Computed values

## TlCu3Se2 [C2/m, no. 12]
r2SCAN meta-GGA results
lattice constant a: 14.90 Å
lattice constant b: 3.907 Å
lattice constant c: 8.648 Å
density: 7.780 g/cm³
mean distance to the nearest neighbour: 2.550 Å
β of the conventional cell: 110.3 °

## Ag2Zn5Al [Pbam, no. 55], +3% biaxial strain in the (010) plane
r2SCAN meta-GGA results
lattice constant a: 5.825 Å
lattice constant b: 10.65 Å
lattice constant c: 4.050 Å
density: 7.527 g/cm³
mean distance to the nearest neighbour: 2.658 Å
shortest distance from Zn to its first shell of neighbours: 2.653 Å

## NbWS2Se2 [Pm]
r2SCAN+D3(BJ) results
lattice constant a: 5.733 Å
lattice constant b: 3.306 Å
lattice constant c: 12.64 Å
density: 6.915 g/cm³
mean distance to the nearest neighbour: 2.472 Å
β of the conventional cell: 90.53 °

## Ca3TaO6 [C2/m, no. 12]
r2SCAN meta-GGA results
lattice constant a: 9.914 Å
lattice constant b: 5.824 Å
lattice constant c: 5.709 Å
density: 4.814 g/cm³
mean distance to the nearest neighbour: 2.083 Å
β of the conventional cell: 123.8 °

## Zr2Pt2S7Se [Cm], at 4 GPa
r2SCAN meta-GGA results
lattice constant a: 11.59 Å
lattice constant b: 7.346 Å
lattice constant c: 7.198 Å
density: 6.033 g/cm³
mean distance to the nearest neighbour: 2.432 Å
mean distance from the Pt site to its 6 nearest neighbours: 2.422 Å

## Co6SnTeSe [I4mm, no. 107], no spin
DFT (PBEsol) results
lattice constant a: 3.678 Å
mean distance to the nearest neighbour: 2.428 Å

## SrCo2Ga5 [Immm, no. 71]
DFT (PBEsol) results
lattice constant a: 3.960 Å
lattice constant b: 6.859 Å
lattice constant c: 9.936 Å
density: 6.819 g/cm³
mean distance to the nearest neighbour: 2.443 Å

## Pd2In [C2/m, no. 12]
r2SCAN meta-GGA results
lattice constant a: 8.655 Å
lattice constant b: 4.134 Å
lattice constant c: 5.671 Å
density: 11.00 g/cm³
mean distance to the nearest neighbour: 2.754 Å
β of the conventional cell: 102.7 °

## Zr4NiGa [P4/mcc], at 6 GPa
r2SCAN meta-GGA results
lattice constant a: 6.532 Å
lattice constant c: 5.209 Å
density: 7.372 g/cm³
mean distance to the nearest neighbour: 2.687 Å

## Hg2Ge2PAs3 [C2], -0.5% biaxial strain in the (001) plane
r2SCAN meta-GGA results
lattice constant a: 8.332 Å
lattice constant b: 11.20 Å
lattice constant c: 8.403 Å
density: 6.796 g/cm³
mean distance to the nearest neighbour: 2.447 Å
shortest distance from As to its first shell of neighbours: 2.429 Å

## Cd2SnSiAs4 [C2]
r2SCAN meta-GGA results
lattice constant a: 8.525 Å
lattice constant b: 11.49 Å
lattice constant c: 6.029 Å
density: 5.336 g/cm³
mean distance to the nearest neighbour: 2.471 Å

## Na2LiSbSe4 [I-4, no. 82]
DFT (PBEsol) results
lattice constant a: 7.301 Å
density: 3.828 g/cm³
mean distance to the nearest neighbour: 2.650 Å

## CuP2CrSe6 [C2, no. 5]
r2SCAN+rVV10 results
lattice constant a: 6.207 Å
lattice constant b: 10.75 Å
lattice constant c: 6.950 Å
density: 4.872 g/cm³
mean distance to the nearest neighbour: 2.279 Å
β of the conventional cell: 106.9 °
experiment: a = 6.221, b = 10.77, c = 6.935 Å (diffraction, on the paper's own axes)

## YLuAl2O6 [P-3m1, no. 164]
r2SCAN meta-GGA results
lattice constant a: 3.414 Å
lattice constant c: 11.44 Å
density: 5.954 g/cm³
mean distance to the nearest neighbour: 1.927 Å
shortest distance from Al to its first shell of neighbours: 1.810 Å
longest distance from Al to its first shell of neighbours: 1.971 Å

## Eu2H3Cl [P-3m1, no. 164], +1.6% biaxial strain in the (0001) plane
DFT (PBEsol) results
lattice constant a: 4.000 Å
lattice constant c: 6.486 Å
density: 6.325 g/cm³
mean distance to the nearest neighbour: 2.474 Å
shortest distance from Cl to its first shell of neighbours: 2.999 Å
longest distance from Cl to its first shell of neighbours: 3.243 Å

## Fe2PtPd4Ni5 [Pm]
DFT (PBEsol) results
lattice constant a: 5.264 Å
lattice constant b: 3.612 Å
lattice constant c: 8.292 Å
density: 11.36 g/cm³
mean distance to the nearest neighbour: 2.520 Å
β of the conventional cell: 108.0 °